Calculated properties

Crystal & Symmetry & Method & Cell volume per atom [A^3/atom] & measured \\
\hline
Li2Mo2O5(SeO3)2 & Pmn21 & r2SCAN0 & 13 & - \\
OsSe2 & Pa-3 & HSE06 & 17 & volume = 17.52 Å³/atom (diffraction) \\
half-Heusler MnPtSn & - & rev-vdW-DF2 & 20 & volume = 20.47 Å³/atom (diffraction) \\
FeAl & Pm-3m & RPBE & 12 & volume = 12.32 Å³/atom (diffraction) \\
orthorhombic In$_4$Se$_3$ & #58 & rev-vdW-DF2 & 28 & - \\
defect chalcopyrite HgGa$_2$S$_4$ & - & PBE+D3 & 22 & volume = 22.21 Å³/atom (diffraction) \\
Cs2Ba3(P2O7)2 & P212121 & rev-vdW-DF2 & 18 & volume = 17.60 Å³/atom (296 K, diffraction) \\
CeRhAs & Pnma & PBEsol & 19 & volume = 19.92 Å³/atom (diffraction) \\
Ag2MoO4 & Fd-3m & AM05 & 14 & volume = 14.45 Å³/atom (298 K, diffraction) \\
hexagonal SrIn$_2$As$_2$ & #194 & vdW-DF3-opt2 & 28 & - \\
C1b MnNiSb & - & PBEsol & 16 & volume = 17.16 Å³/atom (diffraction) \\
B2 YAu & - & LAK & 24 & volume = 22.54 Å³/atom (diffraction) \\